First-principles data

Crystal, Space group, Case, measured, Theory, Remark, Result
rhombohedral ZrNb3C4, #166, "(0001)-plane biaxial strain: +3%, cell clamped out of plane", -, PET-OMAD-S (machine-learned potential), -, "energy relative to the unstrained cell 35.96 meV/atom; mean in-plane stress, positive in tension 15.94 GPa"
Ba2BiTaO6, C2/m, -, -, PBE, doubtful, hole mass (harmonic mean over directions) 0.424 m_e
tetragonal caesium silver antimony iodide, #123, [110] axis strained uniaxially by -2.25%, -, PBE, -, volume 45.3 Å³/atom
rhombohedral InScO3, #161, -, -, WC, -, calculated smallest direct gap 2.821 eV
tetragonal La2GaAlO6, #87, -, -, PBE+D3(BJ), -, calculated band gap 3.54 eV
zinc-blende SiGe, F-43m, -, -, r2SCAN, -, volume 21.3 Å³/atom
tetragonal Li2FeTe2, #115, (100)-layered antiferromagnetic order, -, PBE, -, volume 25.6 Å³/atom
monoclinic GeSi11, #8, -, -, PBE, -, hole mass (harmonic mean over directions) 0.208 m_e
NaMg4LaBi4, P2/m, -, -, PET-OMat-S+D3(BJ) (machine-learned potential), -, formation energy -0.42 eV/atom
stishovite (SiO2), P42/mnm, at 4 GPa, SiO2 (P42/mnm) at ambient pressure: highest zone-centre phonon 966.2 cm⁻¹ (Raman), PBEsol, without LO-TO splitting, highest zone-center phonon frequency 943 cm-1
trigonal In2AlN2As, #156, -, -, PBEsol, -, lowest optical phonon at the zone centre (negative if imaginary) 24.36 cm⁻¹
orthorhombic Na4AuNiO5, #63, -, -, PBE+U, -, lattice constant a 9.633 Å; lattice constant b 5.827 Å; lattice constant c 10.56 Å
SnSeS, -, "free-standing 2D crystal, +1.5% in-plane biaxial strain", -, PBEsol, -, electron affinity 5.49 eV
cubic YGa3, #221, in the unit cell of YAl3, -, r2SCAN, -, bulk modulus 74 GPa
trigonal MgCd2Te3, #156, -, -, PET-OMat-S (machine-learned potential), -, formation energy -0.60 eV/atom
orthorhombic NbTi2TaC4, #47, at 16 GPa, -, r2SCAN+rVV10, -, calculated band gap 0.00 eV
tetragonal La3TiAl2O9, #123, "(001)-plane biaxial strain: +3%, cell clamped out of plane", -, PBEsol, -, "density of states within about 0.4 eV of the Fermi level 0.217 states/eV per atom; spin polarisation near the Fermi level 30.21 %; largest spin moment on one atom 0.419 μB; energy relative to the unstrained cell 26.65 meV/atom; mean in-plane stress, positive in tension 12.15 GPa"
rhombohedral Zn2SnGeO6, #146, -, -, MACE-MPA-0 (machine-learned potential), -, volume 10.8 Å³/atom
Zr2SSe3, P-3m1, P-3m1 order with 12% unlike pairs, -, MACE-MPA-0 (machine-learned potential), doubtful: it includes the strain energy of another functional's geometry, formation energy -1.35 eV/atom
NbS2, -, "sheet, on the lattice of MoS2", -, PBEsol, -, density of states within about 0.2 eV of the Fermi level 0.804 states/eV per atom
η2-AlCu, #12, initialized in the P-1 phase, formation enthalpy -39.9 kJ/mol (η2), PBEsol, -, formation energy -0.23 eV/atom
monoclinic ZrTiN2, #12, [001] axis strained uniaxially by -1.5%, -, r2SCAN, -, longest distance from Ti to its first shell of neighbours 2.233 Å; mean transverse strain 0.406 %
hexagonal Mg2Pd3O8, #186, in the unit cell of Mg2Ni3O8, -, PET-OMAD-S (machine-learned potential), -, lowest optical phonon at the zone centre (negative if imaginary) 81.04 cm⁻¹
monoclinic InBAlN3, #4, -, -, PBEsol, -, calculated band gap 2.34 eV